Simulation summary

formula	symmetry	system	theory	result	experiment
wurtzite-stannite MgCu2SiS4	-	B substituting for Cu, 1 in 8	r²SCAN	unit-cell parameter a 7.411 angstrom; lattice constant b 6.669 angstrom; lattice parameter c 5.941 angstrom; average distance from the impurity site to the 4 nearest atoms 1.964 angstrom; volume change per atom -1.807 %	-
stannite-type Cu₂HgSnTe₄	-	Bi_{Hg}, 1 of 4 replaced	r²SCAN	unit-cell parameter a 6.305 angstrom; lattice parameter c 12.47 angstrom; average distance from the impurity site to the 4 nearest atoms 3.042 angstrom; volume change per atom 2.295 %	-
rhombohedral Ga₃Al₂P₃Sb₂	R3m	Si_{Sb} (next to 4 Ga), 1 of 8 replaced	r²SCAN	unit-cell parameter a 4.019 angstrom; lattice parameter c 49.90 angstrom; average distance from the impurity site to the 4 nearest atoms 2.378 angstrom; volume change per atom -1.722 %	-
rhombohedral MoCr₇	R3̄m	vanadium atom occupying a Cr lattice site (site 3 of 3), 1 of 28 replaced	r²SCAN	unit-cell parameter a 8.146 angstrom; lattice parameter c 10.00 angstrom; average distance from the impurity site to the 14 nearest atoms 2.681 angstrom; volume change per atom 0.413 %	-
Ag2Sn	C2/m	As substituting for Sn, 1 in 12	r²SCAN	unit-cell parameter a 9.807 angstrom; lattice constant b 4.239 angstrom; lattice parameter c 5.948 angstrom; average distance from the impurity site to the 12 nearest atoms 3.041 angstrom; volume change per atom -0.632 %	-
orthorhombic Ca₃Cu₂Ga₉	Immm	Si_{Ga} (6-fold site), doped with 2.78% silicon	r²SCAN	unit-cell parameter a 4.247 angstrom; lattice constant b 9.579 angstrom; lattice parameter c 12.46 angstrom; average distance from the impurity site to the 6 nearest atoms 2.618 angstrom; volume change per atom -0.086 %	-
tetragonal Cu₂TlInS₄	I4̄	Si_{Tl}, 1 of 4 replaced	r²SCAN	unit-cell parameter a 5.542 angstrom; lattice parameter c 11.11 angstrom; average distance from the impurity site to the 4 nearest atoms 2.186 angstrom; volume change per atom -1.891 %	-
W4CoCuAl10	P4/mmm	Re substituting for W (next to 8 Al and 4 Cu), 25% Re	PBEsol	unit-cell parameter a 3.747 angstrom; lattice parameter c 16.21 angstrom; average distance from the impurity site to the 12 nearest atoms 2.664 angstrom; volume change per atom -0.770 %	-
trigonal NbMo₃N₄	P3m1	W_{Nb} (site 1 of 2), doped with 16.7% tungsten	r²SCAN	unit-cell parameter a 2.864 angstrom; lattice parameter c 22.88 angstrom; average distance from the impurity site to the 6 nearest atoms 2.148 angstrom; volume change per atom -0.323 %	-
Ca4IrO6	R-3c	-	r²SCAN	unit-cell parameter a 9.322 angstrom; lattice parameter c 11.14 angstrom	a = 9.303, c = 11.086 Å (rhombohedral K4CdCl6-type, single crystal, hexagonal setting, single-crystal X-ray diffraction)
orthorhombic Sr₂Pd₃ZnSi₄	C222	-	r²SCAN	unit-cell parameter a 6.032 angstrom; lattice constant b 6.039 angstrom; lattice parameter c 10.18 angstrom	-
monoclinic Sn₃Ge₅Se₂Te₆	Cm	I_{Te} (site 1 of 6), 1 of 18 replaced	r²SCAN	unit-cell parameter a 7.865 angstrom; lattice constant b 4.269 angstrom; lattice parameter c 27.74 angstrom; average distance from the impurity site to the 6 nearest atoms 3.359 angstrom; volume change per atom 0.654 %	-
Cs2MoOBr5	I4mm	N substituting for O, 1 in 4	r²SCAN	unit-cell parameter a 7.541 angstrom; lattice parameter c 10.97 angstrom; ⟨dNN⟩ at the dopant site 1.641 angstrom; volume change per atom -0.228 %	-
monoclinic InGa₂AlP₄	Pm	-	r²SCAN	unit-cell parameter a 6.822 angstrom; lattice constant b 3.937 angstrom; lattice parameter c 6.835 angstrom	-
delafossite LaCuO₂	-	vanadium atom occupying a Cu lattice site, 1 of 8 replaced	HSE06	unit-cell parameter a 3.849 angstrom; lattice parameter c 17.01 angstrom; average distance from the impurity site to the 2 nearest atoms 1.796 angstrom; volume change per atom 0.569 %	-
monoclinic FeIrPt₆	C2/m	-	PBEsol	unit-cell parameter a 5.458 angstrom; lattice constant b 5.457 angstrom; lattice parameter c 8.273 angstrom	-